First-principles data

## Ti3Zn2Ga [Cmmm]
DFT-PBEsol results
remark: without LO-TO splitting
highest Γ-point phonon frequency: 276 1/cm

## LaMnBiO6 [P312, No. 149]
DFT-HSE06 results
remark: not the ground state; without LO-TO splitting
highest Γ-point phonon frequency: 657 1/cm

## wurtzite zinc sulphide [P63mc, No. 186]
DFT-PBEsol results
remark: without LO-TO splitting
highest Γ-point phonon frequency: 337 1/cm
experiment: ZnS (F-43m): highest zone-centre phonon = 277 cm⁻¹ (Raman scattering at room temperature)

## Li2CrOF5 [Cm, No. 8], using the Li2MoOF5 cell parameters
DFT-r2SCAN results
remark: without LO-TO splitting
highest Γ-point phonon frequency: 993 1/cm

## SrIrRhB2 [I-4m2, No. 119]
MACE-MPA-0 (machine-learned potential) results
remark: without LO-TO splitting
highest Γ-point phonon frequency: 543 1/cm

## Sc3ZnAl2 [P4/mmm, No. 123]
PET-MAD-S 1.6 (machine-learned potential) results
remark: without LO-TO splitting
highest Γ-point phonon frequency: 291 1/cm

## Sc4InGaN6 [C2/m, No. 12]
DFT-r2SCAN results
remark: without LO-TO splitting
highest Γ-point phonon frequency: 639 1/cm

## IrPtAl2 [P4/mmm, No. 123]
MACE-MPA-0 (machine-learned potential) results
remark: without LO-TO splitting
highest Γ-point phonon frequency: 294 1/cm

## Nb2Re3 [C2/m, No. 12]
DFT-PBEsol results
remark: without LO-TO splitting
highest Γ-point phonon frequency: 255 1/cm

## GeTiO4 [Cmmm, No. 65]
PET-OMAD-S+D3(BJ) (machine-learned potential) results
remark: without LO-TO splitting
highest Γ-point phonon frequency: 806 1/cm

## NiCu2Al [F-43m, No. 216]
DFT-HSE06 results
remark: without LO-TO splitting
highest Γ-point phonon frequency: 300 1/cm

## zinc orthovanadate (Zn3V2O8) [P-1, No. 2], pressure: 5 GPa
DFT-HSE06 results
remark: without LO-TO splitting
highest Γ-point phonon frequency: 952 1/cm

## CaZr2Ir2 [I4/mmm, No. 139], under biaxial strain of +3% in the (001) plane
PET-OMAD-S (machine-learned potential) results
remark: without LO-TO splitting
highest Γ-point phonon frequency: 236 1/cm

## SrAuSn2Si [I4mm, No. 107]
HSE12s results
remark: without LO-TO splitting
highest Γ-point phonon frequency: 328 1/cm

## Ir2NiAu2 [R-3m, No. 166]
DFT-r2SCAN results
remark: without LO-TO splitting
highest Γ-point phonon frequency: 222 1/cm

## Cs2SeI4 [I4/mmm, No. 139], under biaxial strain of -2.4% in the (001) plane
optB88-vdW results
remark: without LO-TO splitting
highest Γ-point phonon frequency: 147 1/cm

## NbV2Rh3 [P4/mmm, No. 123]
MACE-MPA-0 (machine-learned potential) results
remark: without LO-TO splitting
highest Γ-point phonon frequency: 251 1/cm

## MgZrNi4 [F-43m]
PET-OMat-S (machine-learned potential) results
remark: without LO-TO splitting
highest Γ-point phonon frequency: 351 1/cm

## Hf2TaC3 [I4/mmm, No. 139]
DFT-HSE06 results
remark: without LO-TO splitting
highest Γ-point phonon frequency: 679 1/cm

## HfNbF6 [Fm-3m, No. 225]
DFT-r2SCAN results
remark: doubtful: a missing or small moment may come from starting with too little spin, or none; without LO-TO splitting
highest Γ-point phonon frequency: 540 1/cm

## YGeTe [P4/nmm, No. 129]
DFT-PBEsol results
remark: without LO-TO splitting
highest Γ-point phonon frequency: 181 1/cm

## Ba2Ag2Al [Immm, No. 71], using the Sr2Ag2Al cell parameters
DFT-r2SCAN results
remark: without LO-TO splitting
highest Γ-point phonon frequency: 244 1/cm

## laitakarite (Bi4Se3) [R-3m]
rVV10 results
remark: without LO-TO splitting
highest Γ-point phonon frequency: 153 1/cm

## ordered ZrS1.5Se0.5 [C2/m, No. 12]
r2SCAN+D3(BJ) results
remark: without LO-TO splitting
highest Γ-point phonon frequency: 331 1/cm

## RbK2InCl4 [P2/m, No. 10]
DFT-r2SCAN results
remark: without LO-TO splitting
highest Γ-point phonon frequency: 149 1/cm

## IrPt2Ni [Pmmm, No. 47]
PET-OMat-S (machine-learned potential) results
remark: without LO-TO splitting
highest Γ-point phonon frequency: 212 1/cm

## Ta2Pd [I4/mmm, No. 139]
PET-OMat-S (machine-learned potential) results
remark: without LO-TO splitting
highest Γ-point phonon frequency: 160 1/cm

## L10 NbIr, under biaxial strain of -0.8% in the (110) plane
DFT-PBEsol results
remark: without LO-TO splitting
highest Γ-point phonon frequency: 211 1/cm

## ilmenite-type nickel(II) titanate, uniaxial [1-100] strain of +3%
PET-OMat-S (machine-learned potential) results
remark: not the ground state; without LO-TO splitting
highest Γ-point phonon frequency: 675 1/cm
experiment: unstrained NiTiO3 (R-3): highest zone-centre phonon = 705 cm⁻¹ (powder, Raman spectroscopy)

## Ta3Mo2 [R-3m, No. 166]
DFT-PBEsol results
remark: without LO-TO splitting
highest Γ-point phonon frequency: 237 1/cm

## MgSnAsP [I212121, No. 24]
DFT-r2SCAN results
remark: without LO-TO splitting
highest Γ-point phonon frequency: 338 1/cm

## BeHg2MgTe4 [I-4]
DFT-HSE06 results
remark: without LO-TO splitting
highest Γ-point phonon frequency: 430 1/cm